{"formula": "orthorhombic BaSm2ZnO5", "sg": "Pnma, No. 62", "xc": "revPBE+D3", "lattice parameter along the a axis [Å]": 12.566, "b [Å]": 5.816, "lattice constant c [Å]": 7.215, "measured": "a = 12.575, b = 5.804, c = 7.198 Å (diffraction, on the paper's own axes)"}
{"formula": "triclinic Hg7InS6Cl5", "sg": "P-1, No. 2", "xc": "PBEsol", "lattice parameter along the a axis [Å]": 7.389, "b [Å]": 10.525, "lattice constant c [Å]": 13.734, "lattice angle α [°]": 109.35, "lattice parameter β [°]": 105.27, "unit-cell parameter γ [°]": 93.17}
{"formula": "orthorhombic RbSb", "sg": "P2_12_12_1, No. 19", "xc": "LAK", "volume per atom [Å³ per atom]": 44.9, "measured": "volume = 42.17 Å³/atom (diffraction)"}
{"formula": "211 MAX phase vanadium aluminum carbide", "xc": "r2SCAN+D3", "G_iso [GPa]": 144, "orientation-averaged Young's modulus [GPa]": 345, "isotropic transverse contraction ratio": 0.203, "single-crystal elastic constant C11 [GPa]": 366, "single-crystal elastic constant C12 [GPa]": 94.5, "single-crystal elastic constant C13 [GPa]": 116, "measured": "shear modulus = 116 GPa, Young's modulus = 277 GPa (polycrystal, ultrasonic speeds of sound), Poisson's ratio = 0.2 (211 MAX phase)"}